Computed values

We ran r²SCAN on AlMo2Rh (Pmmm) and found that its V/N is 14.7 A^3/atom.
When FH2Tl3 (I4/mmm) is calculated with TPSS, the calculated VBM–CBM gap is 0.28 eV.
When IrPt10Rh (I4/mmm) is calculated with GGA-PBEsol, the B0 is 296 GPa.
When AuI2Tl (C2/m) (+1% strain along [001], no Poisson relaxation) is calculated with SCAN+rVV10, the strain energy Es is 0.242 meV/atom and the uniaxial stress (tension positive) is 0.213 GPa.
As measured, unstrained CaTe (Fm-3m) has a volume of 31.93 Å³/atom (diffraction). We ran DFT-LDA on CaTe (P6_3/mmc) (+1.5% axial strain in the [1-100] direction) and found that its V/N is 30.5 A^3/atom.
When As4Nb3Ta (C2) is calculated with r²SCAN, the heat of formation is -0.76 eV per atom.
When B2CSe (I-42d) is calculated with r²SCAN, the B0 is 198 GPa.
When BiSbTe3 (P2_1/m) is calculated with GGA-PBEsol, the modulus of rigidity (Hill average) is 10.96 GPa, the Hill-averaged Young's modulus is 28.38 GPa, the Poisson's ratio (Hill) is 0.295, the vL (polycrystal) is 2.347 km s⁻¹ and the polycrystalline transverse sound velocity is 1.266 km s⁻¹.
We ran GGA-PBEsol on TiPtPd (P4/nmm) (remark: without LO-TO splitting) and found that its highest phonon wavenumber at q = 0 (without LO–TO splitting) is 249 cm^-1.
When F2O6P2Zr (P-3m1) (biaxially strained by +2% in the (0001) plane) is calculated with DFT-LDA, the calculated lowest direct band-gap energy E_dir is 3.823 eV.
When AlIn2N4Sc (C2/m) is calculated with SOGGA, the electron effective mass m* is 0.18 m₀.
We ran HSE12s on Ca2N4SnZr (P2/m) (6 GPa) and found that its calculated lowest direct band-gap energy E_dir is 2.377 eV.
When CoIrSc2 (Fm-3m) is calculated with HSE, the magnetic moment per atom is 0.09 Bohr magnetons per atom.
We ran PET-OMat-S (machine-learned potential) on BaLaPd2Sb2 (P-3m1) (remark: without LO-TO splitting) and found that its highest phonon wavenumber at q = 0 (without LO–TO splitting) is 176 cm^-1.
Measurements on unstrained HgTe (F-43m) find a volume of 33.50 Å³/atom (diffraction). We ran r²SCAN on coloradoite (HgTe) (-1% axial strain in the [111] direction) and found that its V/N is 35.4 A^3/atom.
When Si3Y2 (Fdd2) is calculated with GGA-PBEsol, the B0 is 98 GPa.
When Nb5S12TaZr2 (P1) is calculated with vdW-DF-C09, the electron effective mass m* is 0.50 m₀.
We ran r²SCAN on Al2Se2Te (I41md) (-1.5% uniaxial strain along [100]) and found that its V/N is 28.7 A^3/atom.
We ran rigid-ion Morse (force field) on cubic CaSiO3 perovskite (Pm-3m) (+2% uniaxial strain along [001], other dimensions held) (remark: without LO-TO splitting) and found that its highest phonon wavenumber at q = 0 (without LO–TO splitting) is 813 cm^-1.
When BeS3Te2Zn4 (R3m) (biaxially strained by -1% in the (10-10) plane) is calculated with PET-OMat-S (machine-learned potential), the V/N is 22.3 A^3/atom.
When Ca6O2Se3 (C2/m) (biaxially strained by -1% in the (001) plane) is calculated with HSE, the calculated VBM–CBM gap is 0.59 eV.
When Sc3AlN (Pm-3m) is calculated with WC, the density of states within about 0.4 eV of the Fermi energy is 0.455 states/eV per atom.
We ran GGA-PBEsol on CaO6Pb2Sr (Pmc2_1) (remark: doubtful) and found that its static k value is 44.2.
When Ag3Al6Cu (P-3m1) is calculated with GGA-PBEsol, the lowest ω_opt(Γ) (< 0 if imaginary) is 45.51 cm^-1, the ρab (phonon-limited, 300 K) is 8.277 uOhm cm, the e-ph resistivity at 300 K (I ∥ c) is 18.55 uOhm cm, the electron-phonon coupling constant λ is 0.313 and the average distance an electron travels between collisions at 300 K is 15.54 nm.